{"formula": "orthorhombic FeB₂", "sg": "Pmmn, #59", "xc": "DFT (r2SCAN)", "volume [Å³ per atom]": 7.6, "experiment": "FeB2 (P6/mmm): volume 8.12 Å³/atom (diffraction)"}
{"formula": "AlInN2", "sg": "P21/m", "xc": "r2SCAN+D3(BJ)", "volume [Å³ per atom]": 16.0}
{"formula": "orthorhombic Mn₂N", "sg": "Pnnm, #58", "case": "-1% isotropic strain within the (001) plane", "xc": "MS2", "theoretical band gap [eV]": 0.00}
{"formula": "hexagonal Xe", "sg": "P6₃/mmc, #194", "xc": "SCAN+rVV10", "volume [Å³ per atom]": 57.7}
{"formula": "trigonal KInMo₂O₈", "sg": "P3̄m1, #164", "xc": "DFT (LDA)", "remark": "doubtful", "mean electron effective mass [electron masses]": 2.76}
{"formula": "phenanthrene (C₁₄H₁₀)", "case": "at a pressure of 3 GPa", "xc": "rVV10", "remark": "doubtful: the cell isn't fully relaxed", "volume [Å³ per atom]": 8.2, "experiment": "C14H10 (P21) at ambient pressure: volume 10.09 Å³/atom (diffraction)"}
{"formula": "Al7Mn3", "sg": "P3m1", "xc": "DFT (PBEsol)", "volume [Å³ per atom]": 13.9}
{"formula": "beta-Lu₂Si₂O₇", "xc": "MVS", "theoretical band gap [eV]": 5.65, "experiment": "optical gap 7.15 eV (10 K, exciton peak in synchrotron VUV luminescence excitation)"}